Calculated properties

| compound | symmetry | system | method | remark | result | measured |
|---|---|---|---|---|---|---|
| perovskite O3SrV | - | AFM, alternating (111) planes | DFT-PBEsol | - | density of states within about 0.4 eV of the Fermi level 0.330 states/eV per atom; energy relative to the ferromagnetic start -3.30 meV per V atom | - |
| MnFePt2 intermetallic | No. 119 | - | r²SCAN+rVV10 | - | volume 14.2 Å³ per atom | - |
| CaFeOS | No. 36 | (001)-plane biaxial strain: -1.5%, cell clamped out of plane | DFT-PBE | - | mean distance to the nearest neighbour 2.066 Å; shortest distance from O to its first shell of neighbours 1.876 Å; longest distance from O to its first shell of neighbours 1.876 Å | - |
| hafnium molybdenum nitride Hf2Mo3N5 | No. 166 | - | PET-OMAD-S (machine-learned potential) | - | lowest optical phonon at the zone centre (negative if imaginary) -171.6 cm⁻¹ | - |
| indium gallium selenide InGaSe2 | - | nanosheet | DFT-PBE | doubtful | electron affinity 4.45 eV | - |
| lanthanum aluminum silicide LaAlSi | No. 109 | - | DFT-PBE | - | density 4.692 g/cm³; mean distance to the nearest neighbour 2.721 Å; lattice constant a 4.322 Å; lattice constant c 14.70 Å; mean distance from the Si site to its 3 nearest neighbours 2.472 Å | a = 4.306, c = 14.664 Å (single crystal, 150 K, single-crystal X-ray diffraction) |
| Ge3Hf3N8 | No. 146 | - | BLYP | doubtful: it includes the strain energy of another functional's geometry | formation energy -0.74 eV per atom | - |
| ZrMo3N4 | P2/m | - | DFT-PBE | - | formation energy -0.66 eV per atom | - |
| indium copper oxide In3Cu5O4 | No. 12 | - | DFT-PBE | - | formation energy -0.44 eV per atom | - |
| half-Heusler MgAuSn | F-43m | - | PW91 | - | volume 23.0 Å³ per atom | volume = 21.95 Å³/atom (diffraction) |
| In2STe | No. 46 | (001) biaxial strain, ε = +1.2% | DFT-PBEsol | - | volume 28.2 Å³ per atom | - |
| platinum sulfide PtS | No. 131 | - | GFN1-xTB (tight binding) | doubtful: it relaxed to a cell whose proportions differ from the given one's by over 8% | volume 18.6 Å³ per atom | volume = 18.36 Å³/atom (diffraction) |
| Pb2SSe | Pmn21 | - | LDA (VWN) | - | calculated smallest direct gap 0.242 eV | PbS0.5Se0.5 (alloy, Fm-3m): band gap = 0.33 eV (300 K) |
| K4O6SbTa | No. 143 | -4.5% [0001] uniaxial strain, lateral dimensions fixed | SevenNet-l3i5+D3(BJ) (machine-learned potential) | - | energy relative to the unstrained cell 14.67 meV/atom; uniaxial stress, positive in tension -6.526 GPa | - |
| ScGa2Al5N8 | P-42m | - | PET-MAD-S 1.6 (machine-learned potential) | - | shear modulus (Hill average) 106.5 GPa; Young's modulus (Hill average) 269.2 GPa; elastic constant C11 272.5 GPa; elastic constant C12 147.7 GPa; elastic constant C13 147.8 GPa; elastic constant C33 275.8 GPa | - |
| TaWS2Se2 | P-6m2 | -1.5% biaxial strain in the (0001) plane | PBE+D3(BJ) | - | calculated band gap 0.00 eV | - |
| indium gallium arsenide In2GaAs3 | No. 44 | - | PET-MAD-S 1.6 (machine-learned potential) | - | elastic Debye temperature 259.6 K | - |
| Pt2SSe3 | No. 11 | - | LAK | doubtful: it includes the strain energy of another functional's geometry | energy relative to the P2/m order -1.691 meV/atom | - |
| zirconium titanium tin sulfide Zr2TiSnS8 | No. 12 | C2/m-ordered, unlike-pair fraction 33% | DFT-PBE | - | calculated band gap 0.31 eV | - |
| Li3S4Sb | No. 121 | - | DFT-PBEsol | - | volume 21.4 Å³ per atom | - |
| lithium hydride LiH | No. 225 | - | DFT-PBE | - | volume 8.0 Å³ per atom | volume = 8.45 Å³/atom (diffraction) |
| MgMn6Ga6 intermetallic | No. 191 | - | DFT-PBEsol | doubtful | density 7.213 g/cm³; mean distance to the nearest neighbour 2.526 Å; lattice constant a 4.973 Å; lattice constant c 8.302 Å; mean distance from the Mn site to its 10 nearest neighbours 2.517 Å | - |
| hafnium zirconium oxide HfZrO4 | No. 11 | (010) biaxial strain, ε = -1.5% | HSE06@PBE | - | calculated smallest direct gap 6.261 eV | - |
| In2PtBi2 | C2/c | +1.2% biaxial strain in the (001) plane | DFT-PBE | doubtful | density of states within about 0.2 eV of the Fermi level 0.499 states/eV per atom | - |
| Sr2HfSnO6 | P4/mbm | - | DFT (r2SCAN) | - | density 7.017 g/cm³; mean distance to the nearest neighbour 2.167 Å; lattice constant a 5.723 Å; lattice constant c 8.215 Å | - |
| barium zirconium titanium oxide Ba3ZrTi2O9 | No. 25 | +1% strain applied along the [001] axis | MACE-MPA-0 (machine-learned potential) | - | energy relative to the unstrained cell 0.488 meV/atom; uniaxial stress, positive in tension 1.079 GPa | - |
| Ge5N8Si | No. 6 | -2% strain applied along the [001] axis | DFT-PBE | - | volume 12.2 Å³ per atom | - |
| antiperovskite Ca3OPb | No. 221 | - | DFT-PBEsol | - | volume 22.2 Å³ per atom | volume = 22.77 Å³/atom (diffraction) |
| NbSe2 | - | sheet | DFT (LDA) | - | density of states within about 0.2 eV of the Fermi level 0.689 states/eV per atom | - |
| 2H-GeSi | - | - | DFT (LDA) | - | shear modulus (Hill average) 61.21 GPa; Young's modulus (Hill average) 148.4 GPa; energy relative to the Imm2 structure 22.42 meV/atom | - |
| Pb2Se2SnTe | No. 44 | - | DFT-PBEsol | - | lattice constant a 4.354 Å; lattice constant b 6.196 Å; lattice constant c 13.08 Å; density 7.703 g/cm³; mean distance to the nearest neighbour 3.029 Å | - |
| yttrium palladium germanide YPd3Ge | No. 99 | (001) biaxial strain, ε = +2% | DFT (r2SCAN) | - | density of states within about 0.2 eV of the Fermi level 0.537 states/eV per atom; energy relative to the unstrained cell 4.883 meV/atom; mean in-plane stress, positive in tension 2.100 GPa | - |